AuAg3 in C2/m, (010) facet, 4.3 Å thin film by hybrid DFT (HSE06) → calculated band gap 0.00 eV
K2VBr6 in C2/m by HISS → calculated band gap 2.39 eV
ordered MnSi0.5Ge1.5 in Amm2 by DFT (PBEsol) (remark: not the ground state) → calculated band gap 0.00 eV
Si4CSn3 in Pmm2 by hybrid DFT (HSE06) → calculated band gap 0.00 eV
Mg2Ga in R32, (10-10) facet, 4.6 Å thin film by hybrid DFT (HSE06) → calculated band gap 0.00 eV
Ag8In3 in C2/m, (110) surface, 7.4 Å film by hybrid DFT (HSE06) → calculated band gap 0.00 eV
MgHfN2 in Fdd2 by DFT (PBEsol) (remark: doubtful: it relaxed to a cell whose proportions differ from the given one's by over 8%) → calculated band gap 2.43 eV
Ti3TaN in Pm-3m by hybrid DFT (HSE06) → calculated band gap 0.00 eV
anatase TiO2 in I41/amd, (110) facet, 5.3 Å thin film by hybrid DFT (HSE06) → calculated band gap 4.42 eV [experimental value: bulk TiO2 (anatase, I41/amd): band gap = 3.2 eV]
Sr3In2P4 in Pnnm by hybrid DFT (HSE06) → calculated band gap 1.34 eV
PtAg2Cu3 in Pmmm, (110) facet, 8.8 Å thin film by hybrid DFT (HSE06) → calculated band gap 0.00 eV
Mg8Bi in I4/mmm, (100) facet, 9.7 Å thin film by r2SCAN+SOC → calculated band gap 0.00 eV
BaZrIr in P4/nmm by hybrid DFT (HSE06) → calculated band gap 0.00 eV
V2Pd3 in Cmcm, (100) facet, 13.5 Å thin film by MS-B86bl → calculated band gap 0.00 eV
NiAgCu4Al2 in R3m by hybrid DFT (HSE06) → calculated band gap 0.00 eV
LaYBi in P4/nmm, (100) facet, 11.5 Å thin film by hybrid DFT (HSE06) → calculated band gap 0.00 eV
Ta2W3Si10 in C2/m, (100) facet, 12.5 Å thin film by DFT (LDA) → calculated band gap 0.00 eV
In7GaSe8 in Cm, sheet, 1 layer by HSE06+D3(BJ) → calculated band gap 2.39 eV
Y2NiGe3 in P6/mmm by BEEF-vdW → calculated band gap 0.00 eV
SrIrRh2Ga4 in R-3m, (10-10) surface, 4.8 Å film by hybrid DFT (HSE06) → calculated band gap 0.00 eV
AuGaTe3 in P-1 by DFT (r2SCAN) → calculated band gap 0.00 eV
Ca4PtAu in P4/mmm by HISS → calculated band gap 0.00 eV
VCl3 in P-31m, sheet, 2 ML by PBEsol+DMFT → calculated band gap 0.82 eV [experimental value: VCl3 (R-3): band gap = 2.08 eV (film, 1 layer, 4.3 K, scanning tunnelling spectroscopy)]
Sc2GaAlN4 in C2/m, (010) surface, 4.6 Å film by r2SCAN+SOC → calculated band gap 0.95 eV